Simulation summary

1. cubic BaZrO3 (Pm-3m), started as Amm2: rigid-ion Morse (force field) mean atomic volume 14.8 Å3/atom [measured: volume 14.73 Å³/atom (diffraction)]
2. ordered TlGaSe₀.₅Te₁.₅ (Cmmm, #65): PET-OMAD-S (machine-learned potential) formation energy -0.37 eV per atom
3. V₅Ca₃Sr₃O₁₅ (P1, #1): DFT (r2SCAN) highest spin moment of any atom 1.520 μ_B
4. ordered W₀.₅Mo₀.₅O₃ (P4mm, #99), biaxially strained by -0.75% in the (001) plane: DFT-PBE (remark: doubtful) lowest optical-branch frequency at the BZ center (negative for an imaginary mode) -357.6 cm-1